Simulation summary

Compound & Symmetry & System & Method & Theoretical energy gap [eV] & measured \\
\hline
cubic strontium fluoride & Fm$\bar{3}$m & (001) plane strained biaxially by -1.2% & PW91 & 7.1 & - \\
tetragonal TaW$_2$ & I4/mmm & - & DFT (r2SCAN) & 0.0 & - \\
rock-salt rubidium fluoride & - & - & HSE06@PBE & 7.8 & band gap 10.3 eV (rock salt, mostly low-temperature values) \\
K2Se & Fm-3m & on the lattice of K2Te & GW (G0W0 from PBE) & 3.3 & - \\
cubic AlCu$_2$Nb & Fm$\bar{3}$m & - & DFT (PBEsol) & 0.0 & - \\
zinc-blende aluminium phosphide & - & - & HSE06@PBE & 2.3 & band gap 2.45 eV (300 K, indirect absorption edge) \\
LiF & Fm-3m & +0.5% biaxial strain in the (111) plane & GW (G0W0 from PBE) & 13.4 & unstrained LiF (NaCl structure, Fm-3m): band gap 13.6 eV \\
Ga2AlP2As & Cm & - & DFT (PBEsol) & 1.4 & - \\
zinc-blende ZnS & F$\bar{4}$3m & (001) plane strained biaxially by +1.6% & DFT (PBE) & 2.1 & unstrained ZnS (F-43m): band gap 3.7 eV (295 K, optical transmission) \\
trigonal PdK$_2$C$_2$ & P$\bar{3}$m1 & - & AM05 & 1.4 & optical gap 2.55 eV (at the absorption edge's inflection point, at an unstated temperature, by diffuse reflectance, on a powder) \\
wurtzite gallium(III) nitride & - & -3% biaxial (0001) strain at constant perpendicular cell length & SCAN & 2.5 & unstrained GaN (wurtzite, P63mc): band gap 3.44 eV (300 K) \\
InAlN2 & R3m & - & revPBE+D3(BJ) & 0.9 & Al0.5In0.5N (alloy, wurtzite, P63mc): optical gap 2.56 eV (film, sputtered on sapphire, degenerate n-type 10^20-10^21 cm-3, Burstein-Moss shifted) \\
cubic PtTiSi & F$\bar{4}$3m & - & vdW-DF-cx & 0.9 & - \\
trigonal Nb$_2$Si & P$\bar{3}$m1 & - & BLYP & 0.0 & - \\
tetragonal diplatinum silicide (Pt$_2$Si) & I4/mmm & under 1.5 GPa pressure & RPBE & 0.0 & - \\
InAl2P2As & I-4m2 & - & hybrid DFT (HSE06) & 2.2 & - \\
SnGe & F-43m & +0.8% biaxial strain in the (001) plane & DFT (PBE) & 0.0 & - \\
hexagonal Hg$_2$Y & P6/mmm & - & DFT (PBEsol) & 0.0 & - \\
tetragonal CdZnSe$_2$ & P$\bar{4}$m2 & - & HSE06@PBE & 1.7 & CdZnSe2 (alloy, F-43m): band gap 2.1 eV (experimental value quoted from Adachi's 2009 compilation) \\
rock-salt LiBr & Fm-3m & - & HSE06@PBE & 6.3 & band gap 7.9 eV \\
rhombohedral sodium yttrium sulfide (NaYS$_2$) & R$\bar{3}$m & under 0.5 GPa pressure & hybrid DFT (HSE06) & 3.2 & NaYS2 (R-3m): optical gap 4.01 eV (at room temperature, from photoluminescence excitation spectra, on an Eu-doped single crystal) \\
zinc-blende ZnO & - & under 9 GPa pressure & HSE06@PBE & 2.6 & ZnO (zinc blende, F-43m) at ambient pressure: band gap 3.27 eV \\
rock-salt tantalum monocarbide & - & under 5 GPa pressure & DFT (r2SCAN) & 0.0 & - \\
cubic BAs & F-43m & - & HSE06@PBE & 1.8 & band gap 1.82 eV (zincblende) \\
TlBiSe2 & R-3m & - & WC & 0.0 & - \\
rock-salt cesium fluoride & Fm$\bar{3}$m & - & DFT (PBE) & 5.3 & band gap 9.8 eV (NaCl structure) \\
zinc-blende InP & F-43m & at 1 GPa & DFT (PBEsol) & 0.6 & InP (zincblende, F-43m) at ambient pressure: band gap 1.34 eV (298 K, direct) \\
CdCN2 & R-3m & - & DFT (PBEsol) & 2.3 & - \\
omega-titanium & - & under uniaxial strain of -0.5% in the [1$\bar{1}$00] direction & DFT (r2SCAN) & 0.0 & unstrained Ti (hexagonal): band gap 0 eV (a metal, no gap) \\
rhombohedral YKS$_2$ & R$\bar{3}$m & - & HSE06@PBE & 3.4 & YKS2 (R-3m): band gap 4.01 eV (doped, band edge in photoluminescence excitation) \\
hexagonal MoAlC$_2$ & P$\bar{6}$m2 & at the lattice parameters of AlNbC$_2$ & DFT (PBE) & 0.0 & - \\
rhombohedral cadmium metastannate (CdSnO$_3$) & R$\bar{3}$ & at the lattice parameters of CdTiO$_3$ & LAK & 2.7 & unstrained CdSnO3 (ilmenite, R-3): band gap 3.07 eV \\